Calculated properties

DFT-PBEsol predicts that KGaSe₂ (#15) (+2.4% biaxial strain parallel to (001)) (remark: without LO-TO splitting) has a highest Γ-point phonon frequency of 280 cm^-1.
hybrid DFT (HSE06) predicts that HfTi₂Hg₃ (#123) (remark: without LO-TO splitting) has a highest Γ-point phonon frequency of 200 cm^-1.
r2SCAN+D3(BJ)-ATM gives strontium carbonate (#160) (ε_[1-100] = +1%, uniaxial) (remark: without LO-TO splitting) a highest Γ-point phonon frequency of 1441 cm^-1. As measured, unstrained SrCO3 (Pnma) has a highest zone-centre phonon of 1546 cm⁻¹ (298 K, Raman spectroscopy).
hybrid DFT (HSE06) predicts that Na₂CaZnF₆ (#225) (remark: without LO-TO splitting) has a highest Γ-point phonon frequency of 543 cm^-1.
PET-OMAD-S (machine-learned potential) gives MgBeSi₂As₄ (#82) (remark: without LO-TO splitting) a highest Γ-point phonon frequency of 489 cm^-1.
PET-OMat-S (machine-learned potential) gives In3AlN2As2 (R3m) (remark: without LO-TO splitting) a highest Γ-point phonon frequency of 506 cm^-1.
DFT (r2SCAN) gives MgNb₂O₅ (#63) (remark: without LO-TO splitting) a highest Γ-point phonon frequency of 752 cm^-1.
MACE-MPA-0 (machine-learned potential) predicts that NiAs-type niobium(II) sulfide (-3% biaxial strain parallel to (10-10)) (remark: without LO-TO splitting) has a highest Γ-point phonon frequency of 404 cm^-1.